Computed values

FeAl5 (I4/mcm) by r2SCAN → redness a* less yellowness b* 2.7
MnNiAs (Pnma) by r2SCAN, with independent particles → film's extinction coefficient k at 365 nm 2.27, film's refractive index n at 365 nm 2.38
half-Heusler MnNiSb (F-43m) by r2SCAN → density 7.65 g/cm³, energy above competing phases -120 meV/atom, cohesive energy 3.86 eV/atom, states at Fermi level 0.29 per eV per atom; vs expt.: density = 7530 kg/m³ (C1_b half-Heusler)
wolframite-type magnesium wolframate, carriers: holes by PBEsol, with HSE06's band energies → hole mobility from full matrix elements, along the best axis 5 cm²/(V s), weighted hole mobility, the mobility times the density-of-states mass to the power 3/2 54 cm²/(V s), momentum relaxation time of holes 7 fs, size of the Seebeck coefficient with 10¹⁸ holes per cm³, by that model 670 μV/K, holes' density-of-states mass on HSE06's bands 5.93 mₑ
NiMnP2O7(20-1) surface (C2) by r2SCAN+U → surface energy 0.9 J/m2
ZnAl2 (P-3m1) by r2SCAN → volume 16 Å³/atom
AgCd5 (Cm) by PBEsol with the coupling to phonons → Sommerfeld coefficient γ 3.79 mJ/(mol K²)
Ag2MgSiTe4 (I-42m) by r2SCANh → theoretical band gap 1.5 eV
Dy3GaTe2 (Immm) by r2SCAN → shear modulus 36 GPa, Young's modulus 91 GPa
Ta2Fe3Ge (P63/mmc), (10-12) surface by r2SCAN → work function 3.9 eV
YGa2 (P6/mmm) by r2SCAN → energy of formation -0.8 eV/atom; vs expt.: formation enthalpy = -204.3 kJ/mol, or -0.7058 eV/atom (powder, high-temperature direct synthesis calorimetry)
Sc4SbS3(10-12) surface (P6_3/mmc) by r2SCAN+rVV10 → work function 3.7 eV
Ag2In (C2/c) by r2SCAN → phonon-limited resistivity at 300 K along the best direction in r2SCAN, with any correction for spin-orbit coupling 6.76 μΩ cm
HoMgFe2Co2 (Imm2) by r2SCAN+rVV10 → energy of formation -0.1 eV/atom
TiSnO4 (Cmmm) by G₀W₀@r2SCAN (with r2SCAN's spin-orbit coupling added) → theoretical excess of the least direct gap over the band gap by G0W0 with spin-orbit coupling 0.00 eV
Tl2Ti2O5 (C2/m), element: O, site: O3 by BSE on r2SCAN → depth of the O K edge's first peak under the conduction band by the Bethe-Salpeter equation -0.1 eV, linear dichroism of the O K edge 2.28 Mb